- CaHg2Te3 in Cc, (010) surface: the study of adsorption in HSE06 (starting from r2SCAN+rVV10's structures) S adsorption energy (HSE06) 0.24 eV
- Cs2 Sr1 Te2 in Ibam, spin polarization neglected: r2SCAN meta-GGA E$_f$ -1.49 eV/atom
- KLaZrO4 in P4/nmm: HSE06 hybrid DFT calculated band gap 5.08 eV
- B1 Pd2 Pr1 Pt1 in P4mm: r2SCAN meta-GGA E$_f$ -0.77 eV/atom
- Nb4 O5 in Cmmm: r2SCAN meta-GGA atomic volume 12.3 A^3/atom [measured: Nb4 O5 (P42/nmc): volume = 11.83 Å³/atom (diffraction)]
- wurtz-stannite AgCd$_2$GaS$_4$, (110) surface: HSE06, as a correction to r2SCAN+rVV10 HSE06 ionization potential 6.51 eV, EA (HSE06) 4.26 eV
- Fe1 Ge3 Ni12 in Im$\bar{3}$m: r2SCAN meta-GGA atomic volume 11.0 A^3/atom
- TbNiGe2 in Cmcm: revTPSS mass per unit volume 8.73 g/cc, total DOS at the Fermi energy 0.40 per eV per atom
- In31 Mn1 O32 in I4mm: r2SCAN meta-GGA bulk modulus B$_0$ 93 GPa
- CaZnBi2 in P4/nmm, (101) surface: r2SCAN meta-GGA work function 4.13 eV
- Pd1 Pr1 Sn1 in P$\bar{6}$2m, (20$\bar{2}$1) surface: r2SCAN meta-GGA γ$_{surf}$ 1.10 J m⁻²
- zinc-blende cadmium(II) telluride, (110) surface: the study of adsorption in HSE06 (starting from r2SCAN+rVV10's structures) ΔE$_{ads}$(CO) at the HSE06 level -0.12 eV